GGA-PBE predicts that Si(111) surface (9.5 Å slab, dangling bonds saturated with H) has a slab thickness between the outermost non-H nuclei of 7.047 Å and a smallest separation between two non-hydrogen atoms of 2.361 Å.

GGA-PBE gives rhombohedral In3Ga2As3Sb2(11-20) surface in #160 (8.8 Å thick film) an E_vac − E_CBM of 4.01 eV.

r²SCAN gives elpasolite Rb2NaYF6 in Fm-3m a lattice parameter a of 8.816 Å. In experiments on it, a = 8.895 Å (diffraction).

r²SCAN gives neutral V_Te (next to 2 Li, 3 Ta and 7 Te) in monoclinic LiAgTa2Te6 in #12 (30-atom supercell) a near-Fermi-level density of states (DOS, window half-width ≈ 0.4 eV) of 0.269 states/eV per atom.

DFT-LDA predicts that As_S (site 2 of 2) in trigonal Mg3S2Se in #156 (1 in every 8 substituted) has a ΔE_sub of 3.62 eV.

MACE-MPA-0 (machine-learned potential) gives neutral V_In in orthorhombic Sc3InN4 in #65 (32 atoms per supercell, pure elements as reference) a formation energy E_f of 2.77 eV.

SCAN predicts that B1 LiBr(001) surface (10.8 Å thick film) (remark: doubtful: it includes the strain energy of another functional's geometry) has a surface formation energy of 0.16 J/m2.

GGA-PBE predicts that W(111) surface (3.6 Å thick film) (remark: doubtful: it includes the strain energy of another functional's geometry) has a surface formation energy of 3.54 J/m2. Experimentally, W (Im-3m) has a mean surface energy of 2.9 J/m² (crystal-vapour).